Benchmark for YbOBr (P4/nmm)

Lattice constant a
- calculated, r2SCAN+D3(BJ): 3.731 Å
- expt.: 3.785 Å (powder X-ray diffraction)
- expt.: 3.78 Å

Density
- calculated, r2SCAN+rVV10: 7.65 g/cm³
- calculated, PBE: 6.6 g/cm³
- calculated, r2SCAN+D3(BJ): 7.633 g/cm³
- calculated, r²SCAN: 7.29 g/cm³
- expt.: 7.504 g/cm³

Volume
- calculated, PBE: 22.55 Å³/atom
- calculated, SevenNet-l3i5+D3(BJ) (machine-learned potential): 19.11 Å³/atom
- calculated, sX-LDA: 18.35 Å³/atom
- calculated, optB86b-vdW: 19.43 Å³/atom
- calculated, r2SCAN+D4: 19.77 Å³/atom
- calculated, r²SCAN: 20.41 Å³/atom
- calculated, HSE06+D3(BJ): 18.43 Å³/atom
- calculated, r2SCAN+D3(BJ): 19.5 Å³/atom
- calculated, rVV10: 20.13 Å³/atom
- calculated, r2SCAN+rVV10: 19.46 Å³/atom
- calculated, vdW-DF2: 21.47 Å³/atom
- expt.: 19.84 Å³/atom (diffraction)